Calculated properties

Pb3Nb2O8 [R-3m] by DFT-PBEsol (remark: without LO-TO splitting) → top optical phonon 857 cm-1
BIn3P2Sb2 [Cm] by DFT-r2SCAN (remark: without LO-TO splitting) → top optical phonon 537 cm-1
A15 Mo3Sn [Pm-3n] by PET-OMat-S (machine-learned potential) (remark: without LO-TO splitting) → top optical phonon 238 cm-1
ordered GaP0.4As0.6 [Cm], at p = 6 GPa by MACE-MPA-0 (machine-learned potential) (remark: without LO-TO splitting) → top optical phonon 375 cm-1
CGe4Si [P3m1], [1-100] axis strained uniaxially by +0.75% by DFT-PBEsol (remark: without LO-TO splitting) → top optical phonon 633 cm-1
LiCuS [P-6m2] by SG4 (remark: without LO-TO splitting) → top optical phonon 316 cm-1
Al2AsB3N4 [Imm2] by DFT-PBEsol (remark: without LO-TO splitting) → top optical phonon 959 cm-1
B6C [R-3m] by DFT-PBEsol (remark: without LO-TO splitting) → top optical phonon 1209 cm-1
NPt6Zn2 [P4/mmm] by SevenNet-0 (machine-learned potential) (remark: doubtful: it relaxed to a cell whose proportions differ from the given one's by over 8%; without LO-TO splitting) → top optical phonon 619 cm-1
AgBa2Br6Rb [R3] by DFT-PBEsol (remark: without LO-TO splitting) → top optical phonon 136 cm-1
AlGa4Ni6Tl [I4/mmm] by MACE-MPA-0 (machine-learned potential) (remark: without LO-TO splitting) → top optical phonon 241 cm-1
ordered Ga0.25Al0.75P0.75Sb0.25 [Cm], [010] axis strained uniaxially by -2% by DFT-HSE06 (remark: without LO-TO splitting) → top optical phonon 431 cm-1
Cl6LiRbSn [P312] by DFT-PBEsol (remark: without LO-TO splitting) → top optical phonon 317 cm-1
B4Cr [Immm], +1.6% [100] uniaxial strain, lateral dimensions fixed by MACE-MPA-0 (machine-learned potential) (remark: without LO-TO splitting) → top optical phonon 866 cm-1
LaRhGe3 [I4mm] by DFT-PBEsol (remark: without LO-TO splitting) → top optical phonon 266 cm-1; vs lab value: highest zone-centre phonon 267.1 cm⁻¹ (body-centred tetragonal, non-centrosymmetric, single crystal, 10 K, Raman scattering)
NbSiTa [Fmmm] by PET-OMAD-S (machine-learned potential) (remark: without LO-TO splitting) → top optical phonon 381 cm-1
Rb4SeTe [R-3m] by r²SCAN+D4 (remark: without LO-TO splitting) → top optical phonon 106 cm-1
CaGa2In [Cmcm] by SevenNet-0 (machine-learned potential) (remark: without LO-TO splitting) → top optical phonon 169 cm-1
AlPd2Y [P63/mmc], strained +1.12% in shear between [11-20] and [1-100] by DFT-PBEsol (remark: without LO-TO splitting) → top optical phonon 297 cm-1
NiO3Si [R-3], -2.25% [0001] uniaxial strain, lateral dimensions fixed by DFT-HSE06 (remark: without LO-TO splitting) → top optical phonon 825 cm-1
monoclinic WO3 [P21/c], +3% uniaxial strain along [010] by DFT-r2SCAN (remark: doubtful: the cells may differ in a second way, such as a distortion that only some of them made, so their differences needn't come from the stated change; without LO-TO splitting) → top optical phonon 1076 cm-1
C6PbSi5 [Pmm2] by DFT-r2SCAN (remark: without LO-TO splitting) → top optical phonon 892 cm-1
BiIn2O6Sb [Pmn21], [001] axis strained uniaxially by +2% by DFT-r2SCAN (remark: without LO-TO splitting) → top optical phonon 573 cm-1
AsNbSi3Ta [Cm], fixed TaNbAsP3 cell by MACE-MPA-0 (machine-learned potential) (remark: without LO-TO splitting) → top optical phonon 363 cm-1
ordered W0.25Mo0.75S0.25Se1.75 [P3m1] by PET-OMAD-S+D3(BJ) (machine-learned potential) (remark: without LO-TO splitting) → top optical phonon 429 cm-1
BaCuFP [P4/nmm] by DFT-r2SCAN (remark: without LO-TO splitting) → top optical phonon 289 cm-1
monoclinic AsSi, at p = 1.5 GPa by PET-OMat-S+D3(BJ) (machine-learned potential) (remark: without LO-TO splitting) → top optical phonon 514 cm-1
Mo2Pd5Ir [Amm2], +3.38% shear strain between [100] and [001] by SevenNet-0 (machine-learned potential) (remark: without LO-TO splitting) → top optical phonon 200 cm-1
Se5Sn7Te2 [R-3m] by DFT-r2SCAN (remark: without LO-TO splitting) → top optical phonon 151 cm-1
F6MgPb [R-3] by DFT-PBEsol (remark: without LO-TO splitting) → top optical phonon 549 cm-1
ordered Ga0.8Al0.2As0.6Sb0.4 [R3m], (10-10) plane strained biaxially by +2.4%, remaining dimensions unchanged by DFT-PBEsol (remark: without LO-TO splitting) → top optical phonon 336 cm-1
ordered Hf0.5Ti0.5PdW [Imm2] by DFT-HSE06 (remark: without LO-TO splitting) → top optical phonon 296 cm-1